Calculated properties

Cu1 S3 Ta1 (space group P2_1/m) by r2SCAN meta-GGA => shear modulus of elasticity 22 GPa, E-modulus 54 GPa
Br2 Hg3 Te2 (space group I2_13) by DFT (PBE) => heat of formation -0.4 eV/atom
Fe2 O5 Sr2 (space group Fdd2) by r2SCAN+U => calculated VBM–CBM gap 2.2 eV [measured: Fe2 O5 Sr2 (Ima2): band gap = 2.0 eV (film, optical transmission edge)]
NiPd2Au (space group P4/mmm) by r2SCAN meta-GGA => magnetic moment per atom 0.0 μB/atom
As1 Co6 Ge2 Ti3 (space group I4/mmm) by r2SCAN meta-GGA => highest magnetic moment on any atom 1.29 μ_B, volume magnetization μ_0M 0.55 T, unsigned degree of spin polarisation at E_F 100 %, magnetic energy difference ΔE = E_other − E_FM (lowest-energy other order) 111 meV per magnetic atom
Mg4TeSe2S (space group I-42m) by r2SCAN+rVV10 => magnetic moment per atom 0.0 μB/atom
Mg1 Na3 Nb1 O5 (space group P-1) by r2SCAN meta-GGA => ρ_calc 3.97 g/cc, energy relative to the most stable decomposition products 84 meV per atom, cohesive energy 5.02 eV/atom
La1 Lu1 S3 (space group Cmcm) by DFT (PBE) => heat of formation -2.1 eV/atom
Ag1 Sb1 Sr1 (space group P6_3/mmc) by r2SCAN+rVV10 => heat of formation -0.9 eV/atom
Au2 Hg1 P2 (space group Cmcm) by r2SCAN+rVV10 => ρ_calc 10.57 g/cc, energy relative to the most stable decomposition products -72 meV per atom, cohesive energy 3.26 eV/atom, DOS at the Fermi level 0.01 per eV per atom
Ag3 F18 Lu5 (space group P-6) by HSE06 hybrid DFT => magnetic moment per atom 0.0 μB/atom
RaPb4WO8 (space group P-4n2) by r2SCAN meta-GGA => heat of formation -1.9 eV/atom
F6 Fe1 Sc1 (space group R-3) by r2SCAN+U => V/N 14 Å3/atom
rock-salt lanthanum monoxide (space group Fm-3m) by r2SCAN+rVV10 => ρ_calc 7.62 g/cc, energy relative to the most stable decomposition products -15 meV per atom, cohesive energy 6.67 eV/atom, DOS at the Fermi level 0.51 per eV per atom
As4O9F2 (space group I4/m) by r2SCAN+rVV10 => ρ_calc 3.99 g/cc, cohesive energy 4.05 eV/atom
tetragonal thallium monosulfide (space group I4/mcm) by HSEsol => heat of formation -0.3 eV/atom [measured: formation enthalpy = -52.72 kJ/mol (298 K)]
AuCu3-type USn3 by DFT (PBE) => V/N 25 Å3/atom [measured: volume = 24.38 Å³/atom (diffraction)]
Bi2 Eu1 Hg1 (space group I4/mmm) by r2SCAN+rVV10 => magnetic moment per atom 0.0 μB/atom
Fe2 Mn3 Y1 (space group P6/mmm) by r2SCAN meta-GGA => V/N 17 Å3/atom
Cs2HgZnF6 (space group R-3m) by r2SCAN meta-GGA => heat of formation -2.5 eV/atom
potassium borofluoride (space group F-43m) by HSE06 hybrid DFT => calculated VBM–CBM gap 9.2 eV
La3Pt4Si4 (space group Immm) by r2SCAN meta-GGA => magnetic moment per atom 0.0 μB/atom
I6 K2 Sn1 (space group Fm-3m) by HSE06 hybrid DFT => calculated minimum direct energy gap 0.64 eV
lithium strontium vanadate (space group P2_1) by HSE06 hybrid DFT => calculated minimum direct energy gap 5.22 eV